Simulation summary

GGA-PBEsol run on AlN (P63/mmc), started as NiAs type finished: cell volume per atom = 8.5 Å^3/atom; vs measured: AlN (P63mc): volume 10.43 Å³/atom (diffraction)
GGA-PBE run on ordered Hf0.5Ti0.5Ge0.5Si1.5 (C2, No. 5) finished: cell volume per atom = 15.7 Å^3/atom
LDA run on ordered Ge0.25Si0.75 (Fmm2, No. 42) finished: cell volume per atom = 21.2 Å^3/atom
PET-MAD-S 1.6 (machine-learned potential) run on ordered Ga0.6Al0.4As0.8Sb0.2 (R3m, No. 160), under biaxial strain of +0.8% in the (0001) plane finished: cell volume per atom = 24.4 Å^3/atom
GGA-PBEsol run on calcite CaCO3 (R-3c) finished: cell volume per atom = 12.2 Å^3/atom; vs measured: volume 12.25 Å³/atom (diffraction)
SCAN run on PbGa (R-3m, No. 166) finished: cell volume per atom = 25.7 Å^3/atom
PET-OMAD-S+D3(BJ) (machine-learned potential) run on Mg2TeS (P-4m2) finished: cell volume per atom = 26.5 Å^3/atom
BLYP+D3 run on InAl2Sb3 (P3m1, No. 156) finished: cell volume per atom = 32.7 Å^3/atom
PBE+D3(BJ) run on SnMoS4 (P-6m2), +2% biaxial strain in the (0001) plane finished: cell volume per atom = 20.1 Å^3/atom
GGA-PBE run on Na3CuI4 (R-3m, No. 166) finished: cell volume per atom = 31.5 Å^3/atom
PET-OMat-S (machine-learned potential) run on La2InAl2Sb (Imm2, No. 44) finished: cell volume per atom = 27.2 Å^3/atom
Stillinger-Weber (force field) run on ordered CdS0.5Se0.5 (Pmn21, No. 31) finished: cell volume per atom = 26.2 Å^3/atom
MACE-MPA-0 (machine-learned potential) run on WHfSi2 (Pmc21, No. 26) (remark: doubtful: it relaxed to a cell whose proportions differ from the given one's by over 8%) finished: cell volume per atom = 15.4 Å^3/atom
SevenNet-l3i5 (machine-learned potential) run on Pb2TiSnO6 (Pmm2, No. 25), under biaxial strain of -0.75% in the (001) plane finished: cell volume per atom = 13.9 Å^3/atom
SevenNet-l3i5 (machine-learned potential) run on GeSi2O6 (C2, No. 5) finished: cell volume per atom = 13.7 Å^3/atom
Tersoff (force field) run on GeSi5 (P3m1) finished: cell volume per atom = 20.4 Å^3/atom